Calculated properties

At the PBEsol level, Ge2Sb4STe7 (Pm) (remark: doubtful: the gap is so narrow that the bands may be inverted) shows a hole mass (harmonic mean over directions) of 0.377 m_e.

At the HSE06 level, the neutral O interstitial (O_i) in SnLa5Ge2 (Fmmm) (32-atom host supercell) shows a density of states within about 0.4 eV of the Fermi level of 0.753 states/eV per atom.

At the r²SCAN level, Si-site Bi (Bi_Si) in zirconium silicate (ZrSiO4) (I41/amd) (site fraction 1/8) shows a calculated widest gap near the Fermi level of 2.624 eV and a calculated gap between filled and empty levels of 0.736 eV. When undoped ZrSiO4 (I41/amd) is measured, the band gap is 7.1 eV (estimate from synchrotron-excited luminescence spectra).

At the vdW-DF-cx level, La8RuIrPt2 (P2/m) shows a density of states within about 0.4 eV of the Fermi level of 0.992 states/eV per atom.

At the SOGGA level, PtWNb6 (I4/mmm) shows a density of states within about 0.2 eV of the Fermi level of 0.752 states/eV per atom.

According to r²SCAN, SrCa3Ag4 (Pmm2) has a lattice constant a of 4.186 Å, a lattice constant b of 4.660 Å and a lattice constant c of 11.48 Å.

At the r²SCAN level, Fe-site Ir (Ir_Fe) in B2 iron monoaluminide (site fraction 1/16) (remark: doubtful) shows a density of states within about 0.4 eV of the Fermi level of 0.715 states/eV per atom, a spin polarisation near the Fermi level of -58.50 %, a net spin moment of the cell of 17.03 μB and a largest spin moment on one atom of 2.111 μB.

At the HSE06 level, a (10-10)-oriented PbCs2F6 surface (P-3m1) (11.1 Å thick film) shows a mean distance to the nearest neighbour of 2.294 Å, a distance between the film's outermost nuclei of 9.096 Å and a shortest distance between two atoms of 2.047 Å.

According to r²SCAN, a (010)-oriented Yb2OS2 surface (P21/c) (13.4 Å thick film) (remark: 4f levels left out) has an electron affinity of 3.16 eV.

According to r²SCAN+D3(BJ), Si-site Al (Al_Si) in InCuSiO4 (Imma) (site fraction 1/6) (remark: doubtful: it includes the strain energy of another functional's geometry) has a substitution energy of -0.21 eV.

At the r²SCAN level, C-site B (B_C) (site 5 of 6) in NbTaHfC3 (P3m1) (site fraction 1/24) shows a density of states within about 0.4 eV of the Fermi level of 0.359 states/eV per atom.

At the r²SCAN+D3(BJ) level, the (100) surface of In2AlNAs2 (I-4m2) (7.9 Å film) shows an ionization energy of 4.78 eV.

According to PBEsol, Al-site Ag (Ag_Al) in rhombohedral LAO (site fraction 1/8) has a substitution energy of 9.84 eV.

According to SevenNet-l3i5 (machine-learned potential), Zn-site Ag (Ag_Zn) in ZnCuPtSr (R3m) (site fraction 1/8) has a substitution energy of 0.76 eV.

According to BLYP, a (11-20)-oriented BiRu2O6 surface (P-31m) (5.2 Å thick film) (remark: doubtful: it includes the strain energy of another functional's geometry) has a surface energy of 0.84 J/m².

According to PBEsol, a neutral V vacancy in V2MoRu (P4/mmm) (32-atom cell, from the pure elements) has a formation energy of 3.26 eV.